Task: estimate the r²SCAN result for a 2D form of Mo1 Se2.
Answer: DOS near E$_F$ (about ±0.2 eV) 0.353 states/eV per atom

Q: What does GGA-PBE give for NbCoNiSi2 (I-4m2)?
A: The magnetic moment is 0.1 μ_B/atom.

Task: estimate the GGA-PBEsol result for Al1 In1 P2 (P-4m2) ((001)-plane biaxial strain: -1%).
Answer: theoretical lowest direct band-gap energy E$_{dir}$ 1.339 eV
In the lab, Al0.5In0.5P (alloy, F-43m) shows a smallest direct gap of 2.69 eV (film, 5 K).

Task: estimate the GGA-PBE result for Mo3 N2 W1 (Cm) ((001) biaxial strain, ε$_∥$ = -4.5%, ε$_⊥$ = 0).
Answer: DOS near E$_F$ (about ±0.4 eV) 0.572 states/eV per atom, ΔE vs. the undeformed cell 123.5 meV atom⁻¹ and average in-plane normal stress (+ tensile, − compressive) -38.80 GPa

Q: What does GFN1-xTB (tight binding) give for Bi3 Se1 Te2 (P3m1) ((0001) biaxial strain, ε$_∥$ = -2.4%, ε$_⊥$ = 0)?
A: The ΔE vs. the undeformed cell is 15.37 meV atom⁻¹ and the average in-plane normal stress (+ tensile, − compressive) is -3.776 GPa.

Q: What does r²SCAN give for Cd1 Te2 Zn1 (P-4m2) (remark: without LO-TO splitting)?
A: The highest phonon wavenumber at q = 0 (without LO–TO splitting) is 168 cm-1.

Q: What does r²SCAN give for ThCr2Si2-type SrPd$_2$Sb$_2$ ((001)-plane biaxial strain: +0.75%)?
A: The DOS near E$_F$ (about ±0.2 eV) is 0.355 states/eV per atom.

Q: What does GGA-PBEsol give for SiGe (Pmma)?
A: The density is 3.927 g/cm^3, the average nearest-neighbor distance is 2.383 angstrom, the unit cell dimension a is 3.919 angstrom, the unit-cell edge length b is 3.924 angstrom, the c-axis length is 5.538 angstrom and the smallest separation between any silicon atom and another atom is 2.366 angstrom.

Task: estimate the SevenNet-l3i5 (machine-learned potential) result for Mn (P4$_1$32).
Answer: volume 11 Å3/atom
Measurements on Mn (I-43m) find a volume of 12.20 Å³/atom (diffraction).

Q: What does PET-OMAD-S (machine-learned potential) give for Co3 O6 Pd2 Pt1 (C2/m) ((010)-plane biaxial strain: +1.5%)?
A: The ΔE vs. the undeformed cell is 6.894 meV atom⁻¹ and the average in-plane normal stress (+ tensile, − compressive) is 7.126 GPa.

Task: estimate the r²SCAN result for Mo3 N8 Ta4 W1 (C2/m).
Answer: volume 10 Å3/atom

Task: estimate the Stillinger-Weber (force field) result for Cd1 S5 Zn4 (I-4m2).
Answer: Hill shear modulus 26.16 GPa, E$_{VRH}$ 70.31 GPa, second-order elastic constant C$_{11}$ 120.8 GPa, second-order elastic constant C$_{12}$ 49.04 GPa, second-order elastic constant C$_{13}$ 58.08 GPa and second-order elastic constant C$_{33}$ 104.1 GPa

Q: What does PBE+U give for InMnO3 (P63/mmc) (-2.4% biaxial strain in the (0001) plane) (remark: not the ground state)?
A: The DOS near E$_F$ (about ±0.2 eV) is 0.093 states/eV per atom, the spin polarization near the Fermi level is 100 %, the largest on-site spin moment is 3.475 μB, the ΔE vs. the undeformed cell is 12.78 meV atom⁻¹ and the average in-plane normal stress (+ tensile, − compressive) is -7.197 GPa.
In experiments on unstrained InMnO3 (hexagonal manganite, P63cm), the ordered moment is 3.25 μB (for Mn, 1.5 K, neutron powder diffraction).

Q: What does SevenNet-0+D3(BJ) (machine-learned potential) give for Hf1 O8 Si1 Sn2 (C2/m) (remark: without LO-TO splitting)?
A: The highest phonon wavenumber at q = 0 (without LO–TO splitting) is 776 cm-1.

Q: What does MACE-MPA-0+D3(BJ) (machine-learned potential) give for Cl3 Ga1 I3 Sb1 (P3) (remark: without LO-TO splitting)?
A: The highest phonon wavenumber at q = 0 (without LO–TO splitting) is 287 cm-1.

Q: What does HSE give for Al4 As2 P1 Sb1 (Pm) (under uniaxial strain of +2.4% in the [001] direction, other dimensions fixed)?
A: The theoretical VBM–CBM gap is 1.3 eV.

Task: estimate the PET-OMat-S+D3(BJ) (machine-learned potential) result for Ga3 In1 S2 Se2 (P3m1) ((0001)-plane biaxial strain: +3%).
Answer: volume 25 Å3/atom

Task: estimate the PW91 result for Al1 In1 O3 (R3c).
Answer: electron effective mass m* 0.28 m_e

Q: What does GGA-PBE give for a 2D form of S2 Ta1?
A: The unit cell dimension a is 3.341 angstrom, the average nearest-neighbor distance is 2.483 angstrom, the thickness d from the bottommost to the topmost atom is 3.126 angstrom, the distance from tantalum to the closest atom in its first coordination shell is 2.483 angstrom and the maximum first-shell bond length around tantalum is 2.483 angstrom.

Q: What does PET-MAD-S 1.6+D3(BJ) (machine-learned potential) give for Al3 As3 Bi1 Ga1 (R3m)?
A: The second-order elastic constant C$_{44}$ is 31.39 GPa, the Poisson's ratio (Hill) is 0.265, the polycrystalline longitudinal sound velocity is 4.666 km/s, the transverse wave speed c$_T$ in a polycrystalline solid is 2.640 km/s and the Θ$_D$ (elastic) is 300.4 K.

Q: What does RPBE give for BaPbTiSnO6 (P42/mmc) (-2.4% uniaxial strain along [001])?
A: The theoretical VBM–CBM gap is 2.7 eV.

Task: estimate the GGA-PBEsol result for Ga1 In6 Se1 Te6 (R3m) ((0001)-plane biaxial strain: -1%) (remark: doubtful).
Answer: ΔE vs. the undeformed cell 1.204 meV atom⁻¹

Task: estimate the B3LYP result for Al1 La2 O6 Sc1 (P4/mmm) (P = 8 GPa).
Answer: theoretical lowest direct band-gap energy E$_{dir}$ 4.865 eV

Task: estimate the GGA-PBEsol result for fluorite CaF$_2$.
Answer: formation energy -4.0 eV atom⁻¹
As measured, it has a formation enthalpy of -1219.6 kJ/mol.